First-principles data

crystal & symmetry & system & experiment & functional & result \\
\hline
Rb2TlPO4 & #44 & - & - & MACE-MPA-0 (machine-learned potential) & mean atomic volume 20 Å^3/atom \\
A15 Nb3Rh & - & -0.5% uniaxial strain along [110] & unstrained Nb3Rh (Pm-3n): band gap 0 eV (a metal, no gap) & HSE06 & theoretical band gap 0.0 eV \\
Cd3SSe2 & #36 & on the lattice of Hg3SSe2 & - & HISS & theoretical minimum direct energy gap 2.162 eV \\
LaIn2Al2 & #139 & - & - & vdW-DF3-opt2 & near-Fermi-level density of states (DOS, window half-width ≈ 0.2 eV) 0.511 states/eV per atom \\